PET-OMat-S+D3(BJ) (machine-learned potential) gives a neutral Se-site vacancy (site 4 of 5) in Hf2Sn2S3Se5 (Pm, monoclinic) (relative to the pure elements, supercell of 24 atoms) an energy of formation of 1.98 eV. DFT-PBE predicts that PtAs2 (P-3m1, trigonal) has an average volume per atom of 19.0 Å3/atom. In the lab, PtAs2 (Pa-3) shows a volume of 17.71 Å³/atom (diffraction). GLLB-SC gives Ge5SSe2Te2 (Cm, monoclinic) a hole effective mass mh* harmonically averaged over directions of 0.085 mₑ. LAK gives a neutral Sn vacancy in Cu2ZnSnS4 (I-42m) (32-atom cell, from the pure elements) (remark: doubtful: it includes the strain energy of another functional's geometry) an energy of formation of 3.31 eV.